First-principles data

InNbO3 (P4mm) was studied in r²SCAN (remark: doubtful: it relaxed to a cell whose proportions differ from the given one's by over 8%), where its enthalpy of formation equals -2.2 eV atom⁻¹.
CuBi2CrO6 (C2/m) was studied in PBEsol, where its density of states N(E) averaged over approximately E_F ± 0.4 eV equals 0.361 states/eV per atom, its spin polarization near the Fermi level equals 74.53 % and its maximum atom-resolved spin moment equals 1.596 μB.
CsHgBiF6 (P3) was studied in vdW-DF3-opt1, where its m_e* equals 2.07 mₑ.
V4MoAl (P4/mmm) was studied in MACE-MPA-0 (machine-learned potential), where its G_H equals 32.52 GPa, its Young's modulus (Voigt–Reuss–Hill average) equals 91.96 GPa, its stiffness matrix element C11 equals 273.4 GPa, its stiffness matrix element C12 equals 132.0 GPa, its stiffness matrix element C13 equals 139.4 GPa and its stiffness matrix element C33 equals 235.8 GPa.
GaPOS3 (P1) (+2.4% [001] uniaxial strain) was studied in vdW-DF, where its strain energy per atom equals 0.992 meV/atom and its uniaxial tensile stress (negative in compression) equals 0.610 GPa.
Within r²SCAN-L, PtPd5 (P-6m2) (using the PtAg5 cell parameters) is found to have a density of states N(E) averaged over approximately E_F ± 0.2 eV of 2.725 states/eV per atom.
Ba2Te2SeS (P1) was studied in PBEsol, where its G_H equals 7.96 GPa, its Young's modulus (Voigt–Reuss–Hill average) equals 21.87 GPa, its maximum zone-centre phonon frequency ω_max of the modelled cell equals 245.5 cm⁻¹, its ν_H equals 0.374, its longitudinal sound velocity v_l (polycrystalline) equals 2.792 km/s and its shear sound speed (polycrystalline) equals 1.254 km/s.
Within PBEsol, ilmenite-type ZnSnO3 (R-3) (remark: without LO-TO splitting) is found to have a highest Γ-point phonon frequency of 606 cm⁻¹.
CrRh4 (I4/m) (-0.5% [100] uniaxial strain) was studied in PBEsol, where its net spin moment equals 0.3 μB/atom.
Sc2ZrNbGe2 (P-4m2) was studied in HSE06, where its calculated bandgap equals 0.0 eV.
Within PET-MAD-S 1.6 (machine-learned potential), LiAgGa2Se3Te (P1) is found to have a G_H of 17.70 GPa, a Young's modulus (Voigt–Reuss–Hill average) of 46.59 GPa, a ν_H of 0.316, a longitudinal sound velocity v_l (polycrystalline) of 3.617 km/s, a shear sound speed (polycrystalline) of 1.876 km/s and a Debye temperature Θ_D from the average sound velocity of 212.3 K.
Within HSE06, YPd (Cmcm) is found to have a volume per atom of 22 Å3/atom.
HfO2 (P42/nmc) (+2.4% biaxial strain in the (100) plane, other dimensions held) was studied in r²SCAN (remark: without LO-TO splitting), where its highest Γ-point phonon frequency equals 649 cm⁻¹. Measurements on unstrained HfO2 (P21/c) find a highest zone-centre phonon of 773 cm⁻¹ (Raman scattering).
Within PBEsol, Ca3Ag2Ge (P4/mmm) is found to have a bulk resistivity at room temperature of 19 μΩ cm.
CaPdAl6 (P4/mmm) (-2.4% (001) biaxial strain) was studied in r²SCAN, where its volume per atom equals 19 Å3/atom.
Within PBEsol, Ba2Ag3In (Cm) is found to have a bulk resistivity at room temperature of 54 μΩ cm.